First-principles data

Mg₂La₂Pd (space group I4/mmm), -1.5% biaxial strain in the (001) plane by HSEsol (remark: without LO-TO splitting) → highest phonon wavenumber at q = 0 (without LO–TO splitting) 229 cm^-1
ZnCdAl₂I₈ (space group P1) by HSE06+D3(BJ) → mean atomic volume 36.1 A^3/atom
Cs₃TaS₂Se₂ (space group Fmm2), +2% biaxial strain in the (001) plane, other dimensions held by r2SCAN meta-GGA → minimum optical phonon frequency ω_min at the Γ point (imaginary modes negative) 32.25 cm^-1
Pb₅SnS₄Se₂ (space group P-3m1), -1.2% biaxial strain in the (11-20) plane by DFT (PBEsol) (remark: without LO-TO splitting) → highest phonon wavenumber at q = 0 (without LO–TO splitting) 230 cm^-1
BaCo₂Sb₂ (space group I4/mmm) by PET-OMat-S (machine-learned potential) → arithmetic mean of the Voigt and Reuss shear moduli 23.05 GPa, Hill-averaged Young's modulus 59.52 GPa, elastic modulus C11 107.5 GPa, elastic modulus C12 29.74 GPa, elastic modulus C13 41.63 GPa, elastic modulus C33 41.38 GPa
YNi₃Mn₂ (space group P6/mmm) by MACE-MPA-0 (machine-learned potential) → arithmetic mean of the Voigt and Reuss shear moduli 71.69 GPa, Hill-averaged Young's modulus 180.7 GPa, elastic modulus C11 205.4 GPa, elastic modulus C12 59.97 GPa, elastic modulus C13 81.72 GPa, elastic modulus C33 296.6 GPa
LuCuSi (space group P6₃mc), +1% biaxial strain in the (0001) plane by r2SCAN meta-GGA → average DOS within approximately ±0.2 eV of the Fermi level 0.153 states/eV per atom, strain energy 1.826 meV per atom, avg. in-plane stress (+ = tension) 1.761 GPa
SrCa₃Au₂Sb₂ (space group P-4m2) by DFT (PBEsol) (remark: doubtful: the gap is so narrow that the bands may be inverted) → me* 0.28 m_0
CdI2-type silicon disulfide, +1% uniaxial strain along [11-20], other dimensions held by PBEsol+D3(BJ) → strain energy 1.141 meV per atom, uniaxial stress σ (positive in tension) 2.114 GPa
KRbTeSe (space group P3m1) by r²SCAN+D3(BJ) (remark: doubtful: it includes the strain energy of another functional's geometry) → formation enthalpy -1.04 eV per atom
ordered In₀.₅Ga₀.₅P (space group R-3m) by r²SCAN+D3(BJ)-ATM → mean atomic volume 22.8 A^3/atom
D03 Cu₃Al, -1.5% uniaxial strain along [111] by r2SCAN meta-GGA → mean atomic volume 12.0 A^3/atom
Hg4ZnSe2Te3 (space group R3m), -2% biaxial strain in the (11-20) plane by r2SCAN meta-GGA → mean atomic volume 31.1 A^3/atom
orthorhombic antimony triselenide (space group Pnma), -3% biaxial strain in the (010) plane by SevenNet-0+D3(BJ) (machine-learned potential) (remark: without LO-TO splitting) → highest phonon wavenumber at q = 0 (without LO–TO splitting) 194 cm^-1 [experimental value: unstrained Sb2Se3 (orthorhombic Pbnm, Pnma): highest zone-centre phonon = 213.3 cm⁻¹ (single crystal, Raman spectroscopy)]
YAlSbAsO₈ (space group I-4m2), on the lattice of YScSbAsO8 by DFT (PBEsol) → calculated lowest direct bandgap 1.524 eV
AgAlSeTe (space group I2₁2₁2₁) by r2SCAN meta-GGA → formation enthalpy -0.58 eV per atom